formula; symmetry; system; functional; remark; result; measured
LaYPd2; P4/mmm; on the lattice of LaYAg2; LDA; -; "density of electronic states g(E) within roughly 0.2 eV on either side of the Fermi level 0.873 states/eV per atom; avg. Fermi velocity vF 4.359 10⁵ m/s"; -
trigonal Ti2N; P-3m1; [11-20]–[1-100] shear strain: +3.6%; GFN1-xTB (tight binding); -; "E_strain 4.494 meV per atom; shear stress 3.277 GPa"; -
Rb3GaH6; Fm-3m; -; HSE06; -; computed minimum vertical band gap 3.150 eV; -
tetragonal LuCuOTe; P4/nmm; -; r2SCAN; -; "calculated density 8.841 g/cc; mean NN distance 2.433 angstrom; lattice parameter along the a axis 3.911 angstrom; lattice parameter c 9.384 angstrom; mean Lu-site bond distance (CN = 4) 2.217 angstrom"; -
rhombohedral ZnAl4As4S; R3m; -; r²SCAN+D3(BJ)-ATM; without LO-TO splitting; highest Γ-point phonon frequency 457 1/cm; -
rhombohedral Rb4MgP2; R-3m; -; SevenNet-0 (machine-learned potential); without LO-TO splitting; highest Γ-point phonon frequency 429 1/cm; -
monoclinic Y6C2NO3; C2/m; under 2 GPa pressure; PBEsol; without LO-TO splitting; highest Γ-point phonon frequency 562 1/cm; -
Be2STe; I-42d; +3.6% biaxial strain in the (001) plane, other dimensions held; GAM; -; "lowest zone-centre optic mode frequency (negative when imaginary) 119.7 1/cm; mean clamped-ion dielectric constant 6.357; long-wavelength index of refraction (isotropic average) 2.521; Δn (ne − no) -0.023"; -
hexagonal NbB2; P63/mmc; -; HSE06; -; density of electronic states g(E) within roughly 0.4 eV on either side of the Fermi level 0.096 states/eV per atom; -
Mg2LaZnP3; P63/mmc; -; BEEF-vdW; -; heat of formation -0.87 eV/atom; -
RbLi7O4; P-43m; -; PBEsol; -; electron band mass 0.56 mₑ; -
monoclinic Na2AcYS4; P2/m; under 3 GPa pressure; HSE06; -; lowest zone-centre optic mode frequency (negative when imaginary) 61.41 1/cm; -
monoclinic La6Sb3Se2S; C2/m; uniaxial strain ∥ [010]: -1.5%; r2SCAN; without LO-TO splitting; highest Γ-point phonon frequency 194 1/cm; -
rhombohedral ScAuF6; R-3; -; HSE06; "doubtful: the result may have an error that comes from the set-up or the analysis; without LO-TO splitting"; highest Γ-point phonon frequency 1139 1/cm; -
cubic ScTiFe4; F-43m; -; r2SCAN; doubtful; "density of electronic states g(E) within roughly 0.2 eV on either side of the Fermi level 0.388 states/eV per atom; spin polarization near EF -15.57 %; largest local magnetic moment (spin contribution) 2.539 μ_B"; -
tetragonal B3N2Sb; P-4m2; -; PBEsol; -; density of electronic states g(E) within roughly 0.4 eV on either side of the Fermi level 0.179 states/eV per atom; -
Ca2Mg2AsTe2Cl; Imm2; -; vdW-DF3-opt1; -; cell volume per atom 26.6 Å³ per atom; -
SnGeMo2O8; Imm2; -; r2SCAN; not the ground state; average nearest-neighbor distance around Ge (CN = 6) 1.921 angstrom; -
rhombohedral BaCa2SeO6; R-3; +2% biaxial strain parallel to (0001); PET-OMat-S (machine-learned potential); without LO-TO splitting; highest Γ-point phonon frequency 609 1/cm; -
tetragonal MgZnCuInS4; I-4; [001]–[110] shear strain: +6.75%; TASK; -; computed minimum vertical band gap 1.934 eV; -
monoclinic MgPbCdZnTe4; P2/m; -; MACE-MPA-0 (machine-learned potential); -; lowest zone-centre optic mode frequency (negative when imaginary) -70.88 1/cm; -
monoclinic CrAgTe4; P2/m; -; PBEsol; not the ground state; bulk modulus B0 36 GPa; -
trigonal Mg2Cd2SSe3; P3m1; ε_biax = +2% in the (11-20) plane, all other strains zero; HSE06; -; computed band gap 2.10 eV; -
tetragonal Ga4AlSb4As; I-4m2; -; r²SCAN+SOC; -; heat of formation -0.25 eV/atom; -
trigonal MgTiCu2Ga2; P-3m1; lattice parameters set to MgScCu2Ga2 values; r2SCAN; -; "phonon-limited basal-plane resistivity at room temperature 15.42 μΩ·cm; phonon contribution to the c-axis resistivity at room temperature 16.06 μΩ·cm; electron-phonon coupling parameter 0.259; electronic mean free path ℓ at room temperature 9.657 nm"; -
rhombohedral NiPtF6; R-3; +1.5% biaxial strain parallel to (10-10); SevenNet-0 (machine-learned potential); -; cell volume per atom 13.1 Å³ per atom; unstrained NiPtF6 (R-3): volume 12.00 Å³/atom (diffraction)
tetragonal Co3RuPd4Si4; I-42m; -; HSE06; -; "density of electronic states g(E) within roughly 0.4 eV on either side of the Fermi level 0.253 states/eV per atom; spin polarization near EF -45.74 %; largest local magnetic moment (spin contribution) 1.723 μ_B"; -
monoclinic LiZnSO4F; C2/c; -; r2SCAN; -; electron band mass 0.53 mₑ; -
IrCu; I41/amd; -; PBEsol; -; "density of electronic states g(E) within roughly 0.2 eV on either side of the Fermi level 0.928 states/eV per atom; avg. Fermi velocity vF 3.037 10⁵ m/s; G_Hill 94.28 GPa; Hill-averaged Young's modulus 253.4 GPa; elastic stiffness c11 338.3 GPa; elastic stiffness c12 226.0 GPa"; -
rhombohedral In3GaPSb3; R3m; -; OFR2; -; density of electronic states g(E) within roughly 0.2 eV on either side of the Fermi level 0.038 states/eV per atom; -
rhombohedral LaPdAs2; R-3m; -; LDA; -; computed band gap 0.00 eV; -
monoclinic CsCuSe; P21/m; -; HSE06; -; computed band gap 2.77 eV; -